## BiAgRb₂Cl₆ (space group I4/m, #87), (100) surface, 3.7 Å slab
SG4 results
remark: doubtful: it includes the strain energy of another functional's geometry
surface formation energy: 0.2 J/m2

## Rh₃Zr₂Si (space group R3̄m, #166), neutral interstitial nitrogen atom, supercell size: 24 atoms
r2SCAN meta-GGA results
N(E) within ~0.4 eV of EF: 0.526 states/eV per atom

## InSc₂Se (space group P6₃/mmc, #194), (112̄0) surface, 9.1 Å slab
r²SCAN+SOC results
remark: doubtful: it includes the strain energy of another functional's geometry
surface formation energy: 1.0 J/m2

## WMg₃O₆ (space group P2₁/c, #14)
N12-SX results
calculated bandgap: 5.0 eV

## Fe₁₁Si₅ (space group Pm3̄m, #221)
r2SCAN meta-GGA results
remark: doubtful: the average over energy may be far from the value at the Fermi level itself, and can even change the other way
DOS spin polarization near EF: -11.30 %

## VMgI₄, two-dimensional structure
HSE06 hybrid DFT results
lattice parameter a: 4.145 Å
b: 7.162 Å
thickness d from the bottommost to the topmost atom: 3.286 Å

## ellisite (Tl3AsS3) (space group R3m)
r2SCAN meta-GGA results
ρ: 6.733 g/cm^3
nearest-neighbor distance averaged over all atoms: 2.596 Å
lattice parameter a: 9.705 Å
c-axis lattice parameter: 7.113 Å
mean nearest-neighbour distance of S: 2.259 Å
experiment: density 7.18 g/cm³ (ellisite, calculated from X-ray cell), a = 9.571, c = 6.989 Å (single crystal, single-crystal diffraction)

## Hg₃BeS₄ (space group P4̄3m, #215)
optB86b-vdW results
median optical transition energy: 3.607 eV

## SnZr₄C₂Sb (space group Amm2, #38)
r2SCAN meta-GGA results
N(E) within ~0.4 eV of EF: 0.420 states/eV per atom

## In2Ge2O7 (space group Fd-3m), W substituting for Ge, 1 in 8
GGA-PBEsol results
remark: doubtful
substitutional energy: 0.4 eV

## Sn₃Pd₄ScBa₂ (space group P4̄m2, #115), neutral tin vacancy (4-fold site), supercell size: 30 atoms
r2SCAN meta-GGA results
average nearest-neighbor outward relaxation at the defect site: 0.059 Å
max. displacement of host atoms: 0.060 Å

## RuPt4Pd (space group P4/mmm), (110) surface, 5.8 Å film
optB88-vdW results
work function Φ: 5.7 eV

## GeBiTe₃ (space group P1̄, #2), arsenic substitutional on germanium, 1 in every 6 substituted
HSE06 hybrid DFT results
calculated gap between the highest occupied and lowest unoccupied levels: 0.000 eV

## CdZr (space group P4/nmm, #129), (110) surface, 8.7 Å slab
HSE06 hybrid DFT results
N(E) within ~0.2 eV of EF: 0.597 states/eV per atom

## Ti2IrPtCu2Al2 (space group P-4m2), Si substituting for Al, 1 in 8
r2SCAN meta-GGA results
lattice parameter a: 4.298 Å
c-axis lattice parameter: 6.076 Å
average bond length at the dopant site (8 nearest neighbors): 2.610 Å
per-atom volume change ΔV/V0: -0.440 %

## BiCa₂SbO₆ (space group R3, #146), neutral calcium on the antimony site, 40-atom cell, chemical potentials of the pure elements
GGA-PBEsol results
E_f: 0.3 eV

## Cs3KNa2P3H3 (space group R3)
GGA-PBEsol results
K0: 14 GPa

## Rb2TeO2F4 (space group C2/m), (110) surface, 10.4 Å film
r2SCAN meta-GGA results
electron affinity (EA): 2.0 eV

## Zn₃Cu₃Au₂ (space group Pmmm, #47), neutral zinc on the gold site, 32-atom cell, chemical potentials of the pure elements
SevenNet-l3i5 (machine-learned potential) results
E_f: 0.2 eV

## Ti6C2N (space group P42/mnm), (100) surface, 5.0 Å film
r2SCAN meta-GGA results
N(E) within ~0.2 eV of EF: 0.959 states/eV per atom

## Cs₂P₃ (space group Fmmm, #69)
GGA-PBEsol results
formation enthalpy: -0.5 eV atom⁻¹

## P₂WO₈ (space group P3̄m1, #164), two-dimensional structure, 1 layer thick
r2SCAN meta-GGA results
VBM depth below vacuum: 10.1 eV

## Sn₆PtSr₂ (space group P3̄m1, #164), (101̄0) surface, 11.6 Å slab
GGA-PBEsol results
remark: doubtful
N(E) within ~0.2 eV of EF: 0.403 states/eV per atom

## Pt₂Ge (space group P31m, #157)
GGA-PBEsol results
N(E) within ~0.4 eV of EF: 0.247 states/eV per atom